First-principles data

formula & space group & case & lab value & functional & remark & theoretical energy gap [eV] \\
\hline
Ru3NbGe2 & P4/mmm, tetragonal & (101)-oriented surface, 8.6 Å film & - & r2SCAN & - & 0.00 \\
RhIrLa2Mg4 & Amm2, orthorhombic & (010)-oriented surface, 10.4 Å film & - & HSE06 & - & 0.00 \\
CuPd2Pt & Cmcm, orthorhombic & (110)-oriented surface, 10.8 Å film & - & r2SCAN & - & 0.00 \\
NbYN2 & Pnma, orthorhombic & (010)-oriented surface, 8.1 Å film & - & HSE06 & - & 0.00 \\
TiHf2N2 & C2/m, monoclinic & (001)-oriented surface, 22.5 Å film & - & HSE06 & - & 0.00 \\
Nb4InC2Bi & P-6m2 & - & - & BEEF-vdW & - & 0.00 \\
InSbTe2 & R3m, rhombohedral & (11-20)-oriented surface, 6.4 Å film & - & sX-LDA & doubtful: the gap is so narrow that the bands may be crossed or inverted & 0.12 \\
Zr2Nb2CN3 & R3m & (11-20) surface, 4.8 Å film & - & HSE06 & - & 0.00 \\
Al5Ni2RhRu2 & P4mm, tetragonal & (110)-oriented surface, 8.4 Å film & - & vdW-DF-C09 & - & 0.00 \\
FeCo4Ni4 & I4/mmm & (001) surface, 6.9 Å film & - & r²SCAN+rVV10 & - & 0.00 \\
Ba2MoS4 & I4/mmm & - & - & HSE06 & doubtful: a missing or small moment may come from starting with too little spin, or none & 0.00 \\
Au2NiMg4 & R-3m, rhombohedral & (10-10)-oriented surface, 6.4 Å film & - & r²SCAN+rVV10 & - & 0.00 \\
Al5Rh6Mn & Cmmm, orthorhombic & (010)-oriented surface, 18.9 Å film & - & HSE06 & - & 0.00 \\
Sc3Ca2Li3 & Amm2, orthorhombic & - & - & HSE06 & - & 0.00 \\
wurtzite indium arsenide & P63mc, hexagonal & - & InAs (wurtzite, P63mc): band gap = 0.48 eV (nanostructure, 10 K, polarized photocurrent spectroscopy) & HSE12s & - & 0.51 \\
Mn2CaO8 & P-3m1, trigonal & - & - & DD-r²SCANH+SOC & - & 4.15 \\